Computed values

triclinic Ni8PdAuSn2 (No. 2) by SOGGA → volume per atom 12.6 A^3/atom
tetragonal NdSb2O4Cl (No. 123) by MACE-MPA-0 (machine-learned potential) → bulk elastic modulus 77 GPa
CsZn2I5 (C2) by HSE12+SOC → computed Eg 4.17 eV
monoclinic AgAu3Sn (No. 15) by HSE06 hybrid DFT → volume per atom 18.7 A^3/atom
Sn2Si4GeC (Pm) by r2SCAN meta-GGA → d_min(Sn–first shell) 2.335 Å, distance from tin to the furthest atom in its first coordination sphere 2.732 Å
CsCl-type ScSb by MS-PBEl → ΔHf -0.66 eV per atom [experiment: ScSb (Fm-3m): formation enthalpy = -224 kJ/mol (298 K, direct synthesis calorimetry)]
orthorhombic Na2CoSe2 (No. 72), moments aligned in the same direction by HSE06 hybrid DFT → magnetic moment 0.60 μB/atom
monoclinic Sr2LaWO6 (No. 12) by DFT (PBEsol) → volume per atom 14.8 A^3/atom
trigonal RuRh2Al3 (No. 164) by HSE06 hybrid DFT → computed Eg 0.00 eV
orthorhombic Lu2O3 (No. 63), (010) in-plane biaxial strain of -1% by r2SCAN meta-GGA → volume per atom 12.5 A^3/atom [experiment: unstrained Lu2O3 (I213): volume = 14.02 Å³/atom (diffraction)]
tetragonal Zr2MnIr2RhAl2 (No. 115) by HSE06 hybrid DFT → density of states N(E) averaged over approximately EF ± 0.2 eV 0.053 states/eV per atom
hexagonal Hf3RhNi2Al3 (No. 189) by DFT (PBEsol) → elastic constant C33 182.8 GPa, elastic constant C44 101.4 GPa, Poisson's ratio νH in the Hill approximation 0.325, longitudinal acoustic velocity (polycrystalline average) 4.993 km s⁻¹, vt (polycrystal) 2.542 km s⁻¹, Debye temperature derived from elastic moduli 338.1 K
triclinic C7H6N4O (No. 2) by r2SCAN+D3(BJ) → crystallographic density Dx 1.460 g cm⁻³, mean nearest-neighbour distance 1.209 Å, cell parameter a 4.085 Å, unit-cell parameter b 7.958 Å, c-axis lattice parameter 11.79 Å, average distance from the O site to its 2 nearest neighbors 1.378 Å
hexagonal Hf3Zr3CoSb2 (No. 189) by DFT (PBEsol) → ΔHf -0.62 eV per atom
monoclinic Ti5CrN6 (No. 12) by r2SCAN meta-GGA (remark: not the ground state) → density of states N(E) averaged over approximately EF ± 0.4 eV 0.386 states/eV per atom, spin polarization near the Fermi level 3.24 %, largest atomic spin magnetic moment 2.454 μB
Cs2MoOCl5 (I4mm) by MACE-MPA-0 (machine-learned potential) → bulk elastic modulus 8 GPa
tetragonal YIrSi3 (No. 107) by r2SCAN meta-GGA → volume per atom 17.1 A^3/atom
hexagonal Al2SnN (No. 194) by r2SCAN meta-GGA → density of states N(E) averaged over approximately EF ± 0.2 eV 0.250 states/eV per atom
monoclinic ZrSe3 (No. 11), uniaxially strained by +1.6% along [001], zero transverse strain by rev-vdW-DF2 → E_strained − E_unstrained 0.721 meV atom⁻¹, applied uniaxial stress (σ > 0 for tension) 0.651 GPa
Y2NbCu6 (P6/mmm) by AM05 → density of states N(E) averaged over approximately EF ± 0.2 eV 0.672 states/eV per atom
hexagonal AuCu5 (No. 189) by PET-MAD-S 1.6 (machine-learned potential) → volume per atom 12.6 A^3/atom
monoclinic PbCd2SnSe4 (No. 5) by DFT-LDA → computed Eg 0.00 eV
tetragonal Na2GaBO4 (No. 82) by DFT (PBEsol) → computed smallest valence-to-conduction band gap at the same k-point 4.032 eV
trigonal TeS2 (No. 164) by PET-OMat-S (machine-learned potential) (remark: doubtful: it includes the strain energy of another functional's geometry) → ΔE (vs. P212121 phase) -74.54 meV atom⁻¹
L10 NiFe (No. 123), +3% axial strain in the [100] direction by DFT (PBEsol) (remark: not the ground state) → magnetic moment 0.00 μB/atom [experiment: unstrained NiFe (alloy, Fm-3m): saturation moment per atom = 1.64 μB (magnetic induction)]
hexagonal Sc2O3 (No. 194) by HSE06 hybrid DFT → bulk elastic modulus 178 GPa [experiment: Sc2O3 (Ia-3): bulk modulus = 198 GPa (single crystal, equation of state)]
tetragonal Pb4GeSTe4 (No. 107) by r2SCAN meta-GGA → crystallographic density Dx 7.294 g cm⁻³, mean nearest-neighbour distance 2.954 Å, cell parameter a 4.497 Å, c-axis lattice parameter 32.51 Å, average distance from the Ge site to the atoms in its nearest-neighbour shell 2.391 Å
rhombohedral HgCd6Se5Te2 (No. 160) by PET-MAD-S 1.6 (machine-learned potential) (remark: without LO-TO splitting) → highest phonon wavenumber at q = 0 (without LO–TO splitting) 190 cm-1
orthorhombic LiMnN (No. 31), cell parameters taken from LiFeN by r2SCAN meta-GGA → density of states N(E) averaged over approximately EF ± 0.2 eV 0.262 states/eV per atom, spin polarization near the Fermi level 13.50 %, largest atomic spin magnetic moment 1.124 μB
rhombohedral Fe3Ni5 (No. 166) by PET-OMat-S (machine-learned potential) → bulk elastic modulus 166 GPa
PbMoF6 (R-3m) by HSE06 hybrid DFT → magnetic moment 0.25 μB/atom
trigonal Li2SiF6 (No. 150) by r2SCAN meta-GGA (remark: doubtful) → directionally averaged hole effective mass (harmonic mean) 4.671 mₑ